First-principles data

## Sc6AlGaSi4 (space group C2/m), +0.8% biaxial strain in the (001) plane
DFT-HSE06 results
average volume per atom: 18.9 Å³/atom

## Sr2AlO3H (space group I4mm)
SevenNet-0 (machine-learned potential) results
average volume per atom: 13.4 Å³/atom

## TiNiPd2 (space group F222)
PET-OMat-S (machine-learned potential) results
average volume per atom: 14.1 Å³/atom

## Cd2ZnSTe2 (space group Cm)
Stillinger-Weber (force field) results
average volume per atom: 28.8 Å³/atom

## Cs2MgPbCl6 (space group Fm-3m)
DFT-PBEsol results
average volume per atom: 29.9 Å³/atom

## thortveitite-type Sc2Ge2O7
DFT-PBEsol results
average volume per atom: 12.4 Å³/atom

## Zr3SSe3Te2 (space group P3m1)
BEEF-vdW results
average volume per atom: 29.1 Å³/atom

## CuAgN2C2O2 (space group C2/m)
SCAN+rVV10 results
average volume per atom: 13.5 Å³/atom

## Mg4Nb2Pd3Au3 (space group I4/mmm)
DFT-r2SCAN results
average volume per atom: 16.5 Å³/atom

## Sn2GeSiO8 (space group Imm2)
PET-MAD-S 1.6 (machine-learned potential) results
average volume per atom: 10.3 Å³/atom

## In2SnSe (space group I-42d)
DFT-HSE06 results
average volume per atom: 33.0 Å³/atom

## In5PAs2Sb2 (space group Imm2)
r2SCANh results
average volume per atom: 30.1 Å³/atom

## Ti3Sn (space group Pm-3m)
DFT-PBEsol results
average volume per atom: 17.4 Å³/atom

## LaNiGe (space group I41md)
DFT-HSE06 results
average volume per atom: 21.1 Å³/atom

## Ag4Si (space group I-42m)
DFT-HSE06 results
average volume per atom: 18.4 Å³/atom

## SrP (space group C2/m)
DFT-PBEsol results
average volume per atom: 29.9 Å³/atom
measured: SrP (P-62m): volume 28.14 Å³/atom (diffraction)